First-principles data

* AlBa₂O₆Ta (R3̄m): HSE06 hybrid DFT mean atomic volume 13.4 A^3/atom
* Si2ON2 (Cmc21): r2SCAN meta-GGA mean atomic volume 11.9 A^3/atom; vs experiment: volume 11.76 Å³/atom (diffraction)
* MnO (P6₃/mmc): r2SCAN meta-GGA mean atomic volume 12.4 A^3/atom; vs experiment: MnO (Fm-3m): volume 10.98 Å³/atom (diffraction)
* AlZr4N3 (P63/mmc): r2SCAN meta-GGA mean atomic volume 14.2 A^3/atom
* Pd₃₃Se₄ (R3): r2SCAN+rVV10 mean atomic volume 15.0 A^3/atom
* CaFe4Si2 (P42/mnm), no spin: r2SCAN meta-GGA mean atomic volume 12.9 A^3/atom
* Li4BiNb3O12 (R3): r2SCAN meta-GGA mean atomic volume 10.8 A^3/atom
* Co2ZnB2 (Cmmm): r2SCAN meta-GGA mean atomic volume 9.0 A^3/atom
* NbO₅V (P4/n): r2SCAN+U+rVV10 mean atomic volume 12.8 A^3/atom
* Be₆Mg₂SeTe₇ (P4̄m2): r2SCAN+rVV10 mean atomic volume 24.1 A^3/atom
* K₅Na₂₄ (P3̄m1): r2SCAN meta-GGA mean atomic volume 44.1 A^3/atom
* ILiMg₂₆Se₂₆ (F4̄3m): DFT (PBEsol) mean atomic volume 26.4 A^3/atom
* In₂₅Se₂₄ (Cm): r2SCAN+rVV10 mean atomic volume 29.4 A^3/atom
* Bi₂S₂Te (Pnma): rev-vdW-DF2 mean atomic volume 29.6 A^3/atom
* TcSi15N31F (R3): r2SCAN meta-GGA mean atomic volume 7.5 A^3/atom
* BiCaF₆K (Cmcm): r2SCAN meta-GGA mean atomic volume 15.2 A^3/atom
* GaISe₈Ti₄ (R3m): r2SCAN+rVV10 mean atomic volume 32.1 A^3/atom
* GeTeY (P4/nmm): optB86b-vdW mean atomic volume 24.9 A^3/atom
* C₃₇W₃₅ (P3m1): r2SCAN meta-GGA mean atomic volume 10.4 A^3/atom
* Ba₂LaO₇V₂ (I4/mmm): r2SCAN meta-GGA mean atomic volume 13.6 A^3/atom
* YPd5Tl2 (I4/mmm): r2SCAN meta-GGA mean atomic volume 20.5 A^3/atom
* GaK₂N₄Na₂V (P2₁/c): r2SCAN meta-GGA mean atomic volume 15.4 A^3/atom
* AsLi₁₂Mo₅O₂₄ (P1): r2SCAN meta-GGA mean atomic volume 13.3 A^3/atom
* Be₃CdHg₂Te₆ (C2): r2SCAN+rVV10 mean atomic volume 27.7 A^3/atom
* AcGeIn (Cmcm): r2SCAN meta-GGA mean atomic volume 30.3 A^3/atom
* Ca₁₅O₄₈Sn₁₇ (R3): B3LYP mean atomic volume 13.8 A^3/atom
* AgCuZnSnSe4 (I-4): r2SCAN+rVV10 mean atomic volume 24.3 A^3/atom
* Cu₂GdO₄ (C2/c): r2SCAN+U mean atomic volume 11.2 A^3/atom
* N₄Sr₃W (P4̄2₁c): r2SCAN+rVV10 mean atomic volume 17.1 A^3/atom
* Cu₈GaLa₇O₁₆ (P1̄): r2SCANh mean atomic volume 17.0 A^3/atom
* AgInMg₂Te₄ (I4̄2m): r2SCAN+rVV10 mean atomic volume 33.4 A^3/atom
* AlCoNb (Cmcm): DFT (PBEsol) mean atomic volume 13.6 A^3/atom